Ge0.629Pb0.371Te [R3m], random alloy
functional: HSE06
theoretical bandgap: 1.03 eV

pentlandite-type RuCo8S8
functional: r2SCAN
theoretical bandgap: 0.00 eV

Mo0.119Cr0.881Si2 [P6222], random alloy
functional: HSE06
theoretical bandgap: 1.27 eV

LaTi0.375Ga0.625O3 [Pnma, #62], disordered solid solution
functional: HSE06
theoretical bandgap: 2.39 eV

Sc0.25Dy0.75AlO3 [Pnma, #62], disordered solid solution
functional: HSE06
remark: 4f levels left out
theoretical bandgap: 6.56 eV

CuGaTe0.5Se1.5 [I-42d, #122], disordered solid solution
functional: HSE06
theoretical bandgap: 1.24 eV

Pb0.364Mg0.636S [Fm-3m, #225], disordered solid solution
functional: HSE06
theoretical bandgap: 2.32 eV

MgSi0.625Ge0.375P2 [I-42d, #122], disordered solid solution
functional: HSE06
theoretical bandgap: 2.02 eV

hexagonal perovskite Ir2NiBa3O9
functional: r2SCAN+U
theoretical bandgap: 0.00 eV

Ni0.375Zn0.625TiO3 [R-3], random alloy
functional: HSE06
theoretical bandgap: 4.34 eV

Sr6YMn0.25Sc0.75(BO3)6 [P-1, #2], disordered solid solution
functional: HSE06
theoretical bandgap: 3.00 eV

SrZr0.375Hf0.625O3 [Pnma], random alloy
functional: HSE06
theoretical bandgap: 5.70 eV

Ta0.75V1.25O5 [C2/c, #15], disordered solid solution
functional: HSE06
theoretical bandgap: 3.07 eV

Zr0.975Si0.025O2 [P21/c, #14], disordered solid solution
functional: HSE06
theoretical bandgap: 5.25 eV

Sc3MnGa3Ge2 [P-62m]
functional: r2SCAN
theoretical bandgap: 0.00 eV

ZnGaRhO4 [Fd-3m, #227], disordered solid solution
functional: HSE06
theoretical bandgap: 3.45 eV

DyFe2SiC [Cmcm]
functional: r2SCAN
remark: 4f levels left out
theoretical bandgap: 0.00 eV

EuCu [Pnma]
functional: r2SCAN
theoretical bandgap: 0.00 eV

MgNi4O9 [P2/c, #13]
functional: r2SCAN
theoretical bandgap: 0.68 eV

KUBr6 [Cc]
functional: r2SCAN+rVV10
theoretical bandgap: 1.56 eV

Ba0.246Ca0.754O [Fm-3m, #225], disordered solid solution
functional: HSE06
theoretical bandgap: 4.24 eV

YV0.875Al0.125O3 [Pnma, #62], disordered solid solution
functional: HSE06
theoretical bandgap: 2.41 eV

SrO1.5N0.5 [I4/mmm], random alloy
functional: HSE06
theoretical bandgap: 1.08 eV

calcite-type FeBO3
functional: r2SCAN+U
theoretical bandgap: 2.63 eV

TaRbOCl4 [C2, #5]
functional: r2SCAN+rVV10
theoretical bandgap: 3.33 eV

Mo4Na3K5O16 [P1, #1]
functional: r2SCAN
theoretical bandgap: 4.77 eV

Cu3V1.5As0.5O8 [P-1], random alloy
functional: HSE06
theoretical bandgap: 3.35 eV

Ni0.625Zn0.375TiO3 [R-3, #148], disordered solid solution
functional: HSE06
theoretical bandgap: 4.29 eV

Cd0.886Mg0.114Se [F-43m, #216], disordered solid solution
functional: HSE06
theoretical bandgap: 1.73 eV

Y1.25Lu0.75O3 [Ia-3], random alloy
functional: HSE06
theoretical bandgap: 5.53 eV

Ba0.5Sr0.5MoO4 [I41/a, #88], disordered solid solution
functional: HSE06
theoretical bandgap: 5.41 eV
experiment: Ba0.5Sr0.5MoO4 (alloy, I41/a): band gap = 4.71 eV (nanostructure, UV-visible absorption)

Mg0.636Zn0.364Te [P63mc], random alloy
functional: HSE06
theoretical bandgap: 2.83 eV